DFT results

When NaBaAgS2 (I-4m2) is calculated with hybrid DFT (HSE06), the formation energy from the elements is -1.2 eV atom⁻¹.

We ran DFT (r2SCAN) on LaPtSn (No. 109) and found that its volume per atom is 26 A^3/atom. Experiment gives LaPtSn (Pnma) a volume of 23.63 Å³/atom (diffraction).

When NaCu3I4 (No. 215) is calculated with r2SCAN+rVV10, the net magnetic moment μ is 0.0 μ_B/atom.

We ran DFT (r2SCAN) on Co2OsPd2 (No. 194) and found that its formation energy from the elements is 0.1 eV atom⁻¹.

When NaBSe2 (No. 82) is calculated with r2SCAN+rVV10, the net magnetic moment μ is 0.0 μ_B/atom.

When LaPtCu (No. 194) is calculated with PBEsol, at 300 K with vibrations, the PBEsol volume at 300 K including vibrational effects is 20.95 A^3/atom.

We ran DFT (r2SCAN) on CrCoB (No. 62) and found that its modulus of elasticity in shear is 155 GPa and its Young's modulus of elasticity is 377 GPa.

We ran r2SCAN+U on AcMoO3 (Pnma) and found that its formation energy from the elements is -2.9 eV atom⁻¹.

When Y4Ge2BrCl3 (P3m1) is calculated with HSEsol, the computed VBM–CBM gap is 0.4 eV.

We ran r2SCAN+U on SrCo2O3 (No. 63) and found that its largest atomic magnetic moment is 2.59 Bohr magnetons, its net magnetization is 0.00 T and its energy of the lowest non-ferromagnetic order relative to the ferromagnetic state is -20.6 meV per magnetic atom.

We ran DFT (r2SCAN) on VRe2 (No. 139) and found that its modulus of elasticity in shear is 163 GPa and its Young's modulus of elasticity is 420 GPa.

When Tl2Hg5Te6 (No. 15) is calculated with DFT (r2SCAN), the volume per atom is 39 A^3/atom.